Computed values

- SnBr4 [P-43m]: DFT-LDA average volume per atom 32 A^3/atom; vs observed: SnBr4 (P21/c): volume 38.96 Å³/atom (diffraction)